Computed values

Calculations on Ir4CuAl5 in P4/mmm with OFR2 (remark: doubtful: it includes the strain energy of another functional's geometry) yield a formation energy of -0.81 eV/atom.
With r2SCAN, we obtain for the point defect Va(Ti) (q = 0) (next to 4 Ge and 6 Si) in Ti₃TaGe₂Si₆ in C222, orthorhombic (cell size N_atoms = 48) a mean outward shift of the defect site's first shell of neighbours of -0.044 Å and a largest shift of a host atom of 0.117 Å.
Calculations on Ba₂PdGa₂ in C2/m, monoclinic with PET-MAD-S 1.6 (machine-learned potential) yield a volume of 29.4 Å³/atom.
With HSE06, we obtain for orthorhombic LaInO3 in Pnma a computed band gap of 4.35 eV.
Calculations on a neutral Al vacancy (next to 8 Al and 2 Ru) in YRuAl11 in P-1 (26-atom cell, from the pure elements) with HSE06 (remark: doubtful: it includes the strain energy of another functional's geometry) yield a formation energy of 0.33 eV.
Calculations on the point defect Va(In) (q = 0) (site 2 of 2) in SrIn₂SnO₆ in R3, rhombohedral (40-atom supercell, elemental reference states) with TM (remark: doubtful: it includes the strain energy of another functional's geometry) yield a formation energy of 8.05 eV.
Calculations on the (001) surface of VW in Imma (4.3 Å film) with PBEsol+DMFT yield a largest lasting moment of a d shell in the paramagnet of 0.271 μB, a largest instantaneous moment of a d shell of 1.847 μB and a mass enhancement of the quasiparticles of 1.170.
Calculations on the point defect In(Pd) (site 1 of 4) in Pt₃Pd₇ in P1̄, triclinic (substitution level 1/21) with HISS yield a density of states within about 0.4 eV of the Fermi level of 0.929 states/eV per atom.
With HSE06, we obtain for Sn₄BiTe₅ in I4/m, tetragonal a density of states within about 0.4 eV of the Fermi level of 0.375 states/eV per atom.
Calculations on the point defect Sb(S) (site 1 of 3) in ordered ZnS₀.₅Se₀.₅ in Pm, monoclinic (substitution level 1/6) with PBE0 yield a computed gap between filled and empty levels of 0.000 eV.
In experiments on undoped Lu2Si2O7 (C2/m), the optical gap is 7.15 eV (10 K, exciton peak in synchrotron VUV luminescence excitation). Calculations on Ta substituting for Lu in Lu2Si2O7 in C2/m (1 in 6) with PBEsol yield a computed widest gap near the Fermi level of 4.064 eV and a computed gap between filled and empty levels of 0.083 eV.
With AM05, we obtain for the point defect Sn(Sb) in BaSrSbI in R3m, rhombohedral (substitution level 1/7) (remark: doubtful) a computed widest gap near the Fermi level of 0.690 eV.
With r2SCAN+SOC, we obtain for a neutral Cu vacancy in Pt2NiCuAl2 in R3m (24-atom cell, from the pure elements) (remark: doubtful: it includes the strain energy of another functional's geometry) a formation energy of 0.94 eV.
With PBEsol+DMFT, we obtain for Ir substituting for Si in Ni2SiO4 in Fd-3m (1 in 4) a largest lasting moment of a d shell in the paramagnet of 1.865 μB and a largest instantaneous moment of a d shell of 1.905 μB.
With r2SCAN, we obtain for the point defect Os(Ru) in RuFeIr₆ in P4/mmm, tetragonal (substitution level 1/4) a substitution energy of 0.08 eV.
With r2SCAN+SOC, we obtain for the point defect P(N) in Hf₃ZrN in Pm3̄m, cubic (substitution level 1/8) a density of states within about 0.4 eV of the Fermi level of 0.787 states/eV per atom.
Calculations on the point defect S(Br) (next to 3 Mn) in MnFeBr₄ in R3̄m, rhombohedral (substitution level 1/16) with PET-OMat-S (machine-learned potential) (remark: doubtful: it includes the strain energy of another functional's geometry) yield a substitution energy of 1.12 eV.
Calculations on the point defect Rh(Mg) (q = 0) in Mg₂RhGa in P6₃/mmc, hexagonal (cell size N_atoms = 32) with r2SCAN yield a mean outward shift of the defect site's first shell of neighbours of -0.131 Å and a largest shift of a host atom of 0.566 Å.
With r2SCAN, we obtain for a vanadium-for-Mo substitution (next to 4 Nb and 4 W) in Nb₃W₂Mo₄ in P3̄m1, trigonal (substitution level 1/16) a substitution energy of 0.10 eV.
With N12, we obtain for BiSbSe₃ in Cm, monoclinic (remark: doubtful: it includes the strain energy of another functional's geometry) a formation energy of -0.30 eV/atom.
With r2SCAN, we obtain for a (110)-oriented Ni₅Cu surface in P4/mmm, tetragonal (d_slab = 6.9 Å) a magnetic moment of 0.63 μB/atom.
Calculations on a (100)-oriented ordered Cd₀.₂Hg₀.₈Te surface in Imm2, orthorhombic (d_slab = 4.6 Å) with PET-MAD-S 1.6 (machine-learned potential) yield a surface energy of 0.17 J/m2.
Calculations on the point defect La(Rh) (q = 0) in LaRhPF in P4/nmm, tetragonal (cell size N_atoms = 32) with PBEsol+DMFT yield a largest lasting moment of a d shell in the paramagnet of 0.064 μB and a largest instantaneous moment of a d shell of 1.217 μB.
With HSE06, we obtain for the point defect Si(Sb) in Mo₅Sb₄ in I4/m, tetragonal (substitution level 1/12) a density of states within about 0.4 eV of the Fermi level of 0.406 states/eV per atom.